Computed values

When full-Heusler NbNi₂Sn is calculated with HSE, the minimum optical phonon frequency ω_min at the Γ point (imaginary modes negative) is 134.9 cm-1.

We ran r²SCAN on GeK₄P₄Si (space group I222, #23) (under uniaxial strain of -1% in the [001] direction) and found that its ε(0) is 9.5.

We ran optB88-vdW on CdMgTe₆Zn₄ (space group P3m1, #156) and found that its theoretical minimum direct band gap is 0.836 eV.

We ran PET-OMat-S (machine-learned potential) on Ta4Ge3Sn (space group Pm) (remark: without LO-TO splitting) and found that its highest optical phonon frequency at Γ is 214 cm-1.

We ran DFT-LDA on AlInScY (space group P4mm, #99) and found that its E_f is -0.50 eV atom⁻¹.

We ran HSEsol on NbO₄Sc (space group Cmc2₁, #36) (biaxial ε_∥ = +2.4%, (001) plane) and found that its theoretical band-gap energy is 4.26 eV. Experimentally, unstrained NbO4Sc (monoclinic wolframite-type, P2/c) has a band gap of 4.8 eV (powder, UV-vis diffuse reflectance).

When O₂SeSr₂TeZn₂ (space group P3m1, #156) is calculated with r²SCAN, the V/N is 22.0 A^3/atom.

We ran r²SCAN on Pb₃Se₄Zn (space group I4̄2m, #121) (at the lattice parameters of Hg₃ZnSe₄) and found that its minimum optical phonon frequency ω_min at the Γ point (imaginary modes negative) is -83.84 cm-1.

We ran rVV10 on As4Se2S (space group R-3m) (at 1.5 GPa) and found that its minimum optical phonon frequency ω_min at the Γ point (imaginary modes negative) is 32.43 cm-1.

We ran TASK on As₄Mg₂SiSn (space group I4̄, #82) and found that its hole conductivity effective mass (directional harmonic mean) is 0.378 m0.

When Mo₃Ni₂ (space group C2/m, #12) is calculated with HSE, the theoretical band-gap energy is 0.00 eV.

When FeMnO₃ (space group R3, #146) is calculated with SevenNet-0 (machine-learned potential), the bulk modulus is 116 GPa.

We ran DFT-LDA on GaHNaP (space group P3m1, #156) and found that its E_f is -0.41 eV atom⁻¹.

We ran r2SCAN+rVV10 on In₄NiPd (space group P4/mmm, #123) and found that its V/N is 20.4 A^3/atom.

We ran r²SCAN on GaInN₂ (space group R3̄m, #166) (at a pressure of 6 GPa) and found that its lattice thermal conductivity at 300 K, averaged over x, y and z is 9.764 W m-1 K-1, its lattice thermal conductivity perpendicular to the c axis at 300 K is 8.922 W m-1 K-1, its c-axis lattice thermal conductivity at 300 K is 11.45 W m-1 K-1 and its average lattice thermal conductivity of the isotopically pure crystal at 300 K is 9.793 W m-1 K-1.

When BCaN₃Sr₂ (space group P4/mmm, #123) is calculated with GGA-PBEsol, the C33 is 105.9 GPa, the C44 is 10.39 GPa and the Hill-averaged Poisson ratio is 0.345.